Calculated properties

MgSc2Pd3 (space group P4/mmm) by PBEsol -> E_form -0.85 eV atom⁻¹
BaAgSi₂P₃ (space group P2₁/m) by r2SCAN -> E_form -0.53 eV atom⁻¹
Li₃Cr₂MoO₆ (space group C2/m) by PBEsol (remark: doubtful) -> E_form -2.00 eV atom⁻¹
Ti₂PtNiCu₂Al₂ (space group P4̄m2) by PBEsol -> E_form -0.61 eV atom⁻¹
HfTaW₂Si₂ (space group Fmm2) by r2SCAN -> E_form -0.38 eV atom⁻¹
RbNbTe3 (space group Cmc21) by PBEsol -> E_form -0.58 eV atom⁻¹
monoclinic Ga2S3 (space group Cc) by PET-OMat-S+D3(BJ) (machine-learned potential) -> E_form -0.77 eV atom⁻¹ [measured: formation enthalpy = -516 kJ/mol (298 K, thermochemical tables)]
MgHg₆Se₅Te₂ (space group R3m) by N12 -> E_form -0.24 eV atom⁻¹
dititanium nitride (space group P3̄m1) by PET-OMat-S (machine-learned potential) -> E_form -1.32 eV atom⁻¹ [measured: Ti2N (P42/mnm): formation enthalpy = -397.4 kJ/mol (handbook value quoted as experimental)]
Zn₄S₂SeTe (space group P4̄m2) by r2SCAN -> E_form -0.81 eV atom⁻¹
LaCuSe₂ (space group C2/m) by r2SCAN -> E_form -1.50 eV atom⁻¹
In₂Al₅As₆Bi (space group R3m) by HSE06 (remark: doubtful: it includes the strain energy of another functional's geometry) -> E_form -0.42 eV atom⁻¹
ordered InSe₀.₅S₀.₅ (space group R3m) by r2SCAN+rVV10 (remark: doubtful: it includes the strain energy of another functional's geometry) -> E_form -0.59 eV atom⁻¹
β-cobalt pyrophosphate by r2SCAN -> E_form -1.98 eV atom⁻¹
Ca₂Ag₂SeTeF₂ (space group P4mm) by rSCAN (remark: doubtful: it includes the strain energy of another functional's geometry) -> E_form -2.12 eV atom⁻¹
Ni6InSb (space group P-6m2) by RPA@r2SCAN -> E_form -0.13 eV atom⁻¹
Lu₂ScSn₃O₆ (space group C2/m) by MACE-MPA-0 (machine-learned potential) -> E_form -2.62 eV atom⁻¹
HfAuZn₂ (space group F4̄3m) by HSE06 -> E_form -0.29 eV atom⁻¹
NbSi (space group Fm3̄m) by HSE06 (remark: doubtful: it includes the strain energy of another functional's geometry) -> E_form -0.27 eV atom⁻¹
LaSc₂NC₂ (space group P3̄m1) by LDA (remark: doubtful: it includes the strain energy of another functional's geometry) -> E_form -0.51 eV atom⁻¹
rhombohedral Ba₂BiSbO₆ by r2SCAN -> E_form -2.29 eV atom⁻¹
YNi₃Si₂ (space group Cmmm) by r2SCAN-L (remark: doubtful: it includes the strain energy of another functional's geometry) -> E_form -0.64 eV atom⁻¹
Cu5Al (space group F-43m) by HSE06 -> E_form 0.03 eV atom⁻¹
Hf₂Zr₂CN₃ (space group Pmmm) by r2SCAN -> E_form -1.74 eV atom⁻¹
Hf2InS (space group R3m) by SOGGA11 -> E_form -0.85 eV atom⁻¹
AgRhCu₃ (space group P2/m) by PET-OMat-S (machine-learned potential) -> E_form 0.16 eV atom⁻¹
Sn₂GeSiO₈ (space group Cmm2) by PBEsol -> E_form -1.93 eV atom⁻¹
Hf₂TiVN₂ (space group Pm) by SevenNet-l3i5 (machine-learned potential) -> E_form -1.14 eV atom⁻¹
Ta₂VSi₂Ge (space group Cmmm) by HSE06 -> E_form -0.24 eV atom⁻¹
CsNaO (space group P4/nmm) by PBEsol -> E_form -1.14 eV atom⁻¹
AgCu₄ (space group I4/m) by r2SCAN -> E_form 0.08 eV atom⁻¹
RbLiI2 (space group Immm) by PBEsol -> E_form -1.50 eV atom⁻¹